Simulation summary

tetragonal Tl₂MnCl₂Br₄ (space group I4/mmm, tetragonal) / DFT-PBEsol / magnetic moment per atom 0.33 μB per atom
orthorhombic Sc₃As₂S (space group Immm, orthorhombic), (0 1 0)-oriented surface, slab thickness = 5.3 Å / DFT (LDA) / workfunction 3.87 eV
tetragonal Rh₃Pd (space group P4/mmm, tetragonal), (1 1 0)-oriented surface, slab thickness = 3.8 Å / hybrid DFT (HSE06) / workfunction 5.03 eV
Sr3Zn2Sn2 (space group Immm) / DFT-PBEsol / ΔH_f -0.52 eV atom⁻¹
half-Heusler TiRhSb, Sc-for-Ti substitution (Sc_Ti), 1 out of 8 / DFT-PBEsol / calculated largest spacing between adjacent energy levels near the Fermi level 0.644 eV / calculated E_gap (HOMO-LUMO) 0.000 eV
trigonal Ta₅Nb₃C₂N₂ (space group P3m1, trigonal), neutral Nb vacancy (V_Nb) (site 2 of 3), 48 atoms per supercell / DFT (r2SCAN) / density of states within about 0.4 eV of the Fermi energy 0.385 states/eV per atom
rhombohedral CeZnPO (space group R3̄m, rhombohedral) / hybrid DFT (HSE06) / largest single-site spin moment (m_max) 0.887 Bohr magnetons
CoCu3Al6 (space group P3m1), Hg substituting for Al (site 6 of 6), 1 in 18 / DFT (r2SCAN) / a 4.109 angstrom / cell parameter along the c axis 9.875 angstrom / average of the 6 shortest interatomic distances from the doping site 2.584 angstrom / atomic volume change ΔΩ/Ω_0 1.819 %
orthorhombic CsNa₂H₃ (space group Immm, orthorhombic), (0 1 0)-oriented surface, slab thickness = 9.5 Å / BLYP+SOC / E_vac − E_VBM 3.84 eV
orthorhombic BaGa₂Ge₂ (space group Cmcm, orthorhombic), (1 1 0)-oriented surface, slab thickness = 12.2 Å / DFT (r2SCAN) / surface formation energy 0.82 J/m2
monoclinic Ba₂BiSbO₆, Ge-for-Bi substitution (Ge_Bi), 1 out of 4 / DFT (LDA) (remark: doubtful: it includes the strain energy of another functional's geometry) / ΔE_sub 1.04 eV
orthorhombic KPbF₂Br (space group Cmcm, orthorhombic), (1 0 0)-oriented surface, slab thickness = 11.9 Å / PET-MAD-S 1.6 (machine-learned potential) / surface formation energy 0.34 J/m2
tetragonal NpAsS (space group P4/nmm, tetragonal), (1 0 0)-oriented surface, slab thickness = 3.8 Å / DFT (LDA) / workfunction 4.49 eV
trigonal manganese ditelluride (space group P3̄m1, trigonal), Ga-for-Mn substitution (Ga_Mn), 1 out of 9 / MS-B86bl (remark: doubtful: it includes the strain energy of another functional's geometry) / ΔE_sub 0.91 eV
trigonal RbLiCrO₄ (space group P31c, trigonal) / RS-DDH / calculated largest spacing between adjacent energy levels near the Fermi level 6.183 eV / calculated E_gap (HOMO-LUMO) 6.183 eV
triclinic VS₂N₃Br₂ (space group P1̄, triclinic), neutral N vacancy (Vac_N) (site 1 of 3), 32-atom supercell, elemental reference states / HSE06+D3(BJ) (remark: doubtful: it includes the strain energy of another functional's geometry) / energy of formation -0.65 eV
TiSn2PtS8 (space group P-3m1), In substituting for Sn, 1 in 6 / LAK / calculated largest spacing between adjacent energy levels near the Fermi level 0.501 eV / calculated E_gap (HOMO-LUMO) 0.000 eV
SrScAgTe3 (space group P21/m), (100) surface, 16.2 Å film / HISS+SOC / conduction band minimum below the vacuum level 4.35 eV
orthorhombic copper(II) metasilicate (space group Pmma, orthorhombic), Sn-for-Si substitution (Sn_Si), 1 out of 6 / BEEF-vdW (remark: not the ground state; doubtful: it relaxed to a cell whose proportions differ from the given one's by over 8%) / cell spin magnetic moment 3.024 Bohr magnetons / largest single-site spin moment (m_max) 0.607 Bohr magnetons
2H-tungsten(IV) telluride (space group P6₃/mmc, hexagonal), Cl-for-Te substitution (Cl_Te), 1 out of 16 / DFT (LDA) (remark: doubtful: it includes the strain energy of another functional's geometry) / ΔE_sub -0.32 eV
trigonal HfZrSe₂Te₂ (space group P3̄m1, trigonal), neutral Zr vacancy (V_Zr), 48 atoms per supercell / r²SCAN+D3(BJ) (remark: doubtful: the cell, or its vacuum, may be too small for this result) / density of states within about 0.4 eV of the Fermi energy 0.162 states/eV per atom
wolframite-type GaTaO4 (space group P2/c), Zr substituting for Ga, 12.5% Zr / mBJ / calculated largest spacing between adjacent energy levels near the Fermi level 4.888 eV / calculated E_gap (HOMO-LUMO) 0.000 eV; vs experiment: undoped GaTaO4 (P2/c): band gap = 4.61 eV (powder, diffuse reflectance)
rhombohedral Co₂Pt₂Ni₃ (space group R3̄m, rhombohedral) / DFT (r2SCAN) / cell volume per atom 12.3 Å3/atom
Ca2ZnNAs (space group P21/m), (010) surface, 7.6 Å film / N12 / conduction band minimum below the vacuum level 2.46 eV